When orthorhombic Pd<sub>6</sub>In<sub>3</sub>Mg<sub>2</sub>Ga [Cmmm, orthorhombic] is calculated with r²SCAN+SOC, the density of states within about 0.4 eV of the Fermi level is 0.365 states/eV per atom.

We ran WC on Cs2AuAs [Cmcm] and found that its hole mass (harmonic mean over directions) is 0.920 m_e.

When tetragonal Zr<sub>3</sub>TiAg<sub>2</sub>Cu<sub>2</sub> [I4mm, tetragonal] is calculated with DFT-PBEsol, the volume is 17.4 Å³/atom.

We ran r²SCAN+D3(BJ) on monoclinic MgCd<sub>2</sub>Cl<sub>6</sub> [C2/m, monoclinic] and found that its electron effective mass is 0.43 m_e.

We ran DFT-HSE06 on NbO [P4/nmm] and found that its density of states within about 0.2 eV of the Fermi level is 0.539 states/eV per atom and its mean Fermi velocity is 4.192 10⁵ m/s.

When Mo3Bi [Pm-3n] is calculated with DFT-r2SCAN (remark: without LO-TO splitting), the highest zone-center phonon is 212 cm-1.

We ran DFT-r2SCAN on WMoSi2C4 [P3m1] and found that its lowest optical phonon at the zone centre (negative if imaginary) is 81.23 cm⁻¹.

When orthorhombic LuVO<sub>4</sub> [Cmcm, orthorhombic] is calculated with DFT-PBEsol (remark: without LO-TO splitting), the highest zone-center phonon is 935 cm-1. Experimentally, LuVO4 (I41/amd) has a highest zone-centre phonon of 900 cm⁻¹ (single crystal, polarized micro-Raman spectroscopy).

When orthorhombic Ga<sub>2</sub>In<sub>2</sub>BN<sub>5</sub> [Imm2, orthorhombic] is calculated with AM05, the computed smallest direct gap is 0.756 eV.

We ran DFT-PBEsol on orthorhombic SrMnRhAs<sub>2</sub> [F222, orthorhombic] and found that its density of states within about 0.4 eV of the Fermi level is 0.586 states/eV per atom, its shear modulus (Hill average) is 31.82 GPa, its Young's modulus (Hill average) is 83.58 GPa, its largest spin moment on one atom is 2.249 μB, its Poisson's ratio (Hill average) is 0.313 and its longitudinal speed of sound in a polycrystal is 4.115 km/s.

We ran GW (G₀W₀@HSE06) on rhombohedral AuBiS<sub>2</sub> [R-3m, rhombohedral] (-1.5% biaxial strain in the (0001) plane) and found that its computed band gap is 1.55 eV.

We ran DFT-PBEsol on rhombohedral Rb<sub>3</sub>LuBr<sub>6</sub> [R-3, rhombohedral] and found that its computed band gap is 4.38 eV.

We ran DFT-PBEsol on tetragonal BaTiN2 [I-42d] and found that its hole mass (harmonic mean over directions) is 0.687 m_e, its shear modulus (Hill average) is 34.29 GPa, its Young's modulus (Hill average) is 92.51 GPa, its elastic constant C11 is 201.4 GPa and its elastic constant C12 is 72.68 GPa.

When tetragonal MgBeSe<sub>2</sub> [I-42d, tetragonal] is calculated with DFT-PBEsol, the elastic constant C33 is 71.20 GPa, the elastic constant C44 is 38.61 GPa, the Poisson's ratio (Hill average) is 0.308, the longitudinal speed of sound in a polycrystal is 5.074 km/s, the transverse speed of sound in a polycrystal is 2.670 km/s and the elastic Debye temperature is 322.1 K.

We ran DFT-r2SCAN on monoclinic In<sub>3</sub>AlN<sub>3</sub>As [Cm, monoclinic] (on the lattice of Ga3AlN3As) and found that its lowest optical phonon at the zone centre (negative if imaginary) is -41.01 cm⁻¹.

We ran DFT (LDA) on trigonal Hf<sub>3</sub>NbS<sub>8</sub> [P-3m1, trigonal] and found that its density of states within about 0.4 eV of the Fermi level is 0.297 states/eV per atom.

We ran PBEsol+D3 on orthorhombic Cu<sub>2</sub>CdSiS<sub>2</sub>Se<sub>2</sub> [Fmm2, orthorhombic] and found that its formation energy is -0.45 eV/atom.

We ran DFT-PBEsol on NaNO2 [C2] and found that its volume is 13.4 Å³/atom. Measurements on NaNO2 (Imm2) find a volume of 13.83 Å³/atom (diffraction).

When tetragonal KNaMg<sub>2</sub>As<sub>2</sub> [P4mm, tetragonal] is calculated with DFT-PBEsol (remark: doubtful), the static dielectric constant is 15.7.

We ran AM05 on monoclinic Hf<sub>7</sub>ZrAl<sub>4</sub> [Cm, monoclinic] and found that its density of states within about 0.4 eV of the Fermi level is 0.715 states/eV per atom.

We ran DFT-r2SCAN on rhombohedral Sr<sub>2</sub>AuP [R3m, rhombohedral] and found that its volume is 31.9 Å³/atom.

We ran DFT-HSE06 on tetragonal Sn<sub>4</sub>PbTe<sub>5</sub> [I4, tetragonal] (remark: without LO-TO splitting) and found that its highest zone-center phonon is 105 cm-1.

We ran r²SCAN+D3(BJ) on MgCu2SiS4 [I-42m] (+0.75% biaxial strain in the (001) plane) and found that its static dielectric constant is 8.2.

We ran DFT-HSE06 on trigonal Ti<sub>3</sub>Ta<sub>3</sub>Al<sub>2</sub>C<sub>4</sub> [P3m1, trigonal] and found that its computed band gap is 0.00 eV.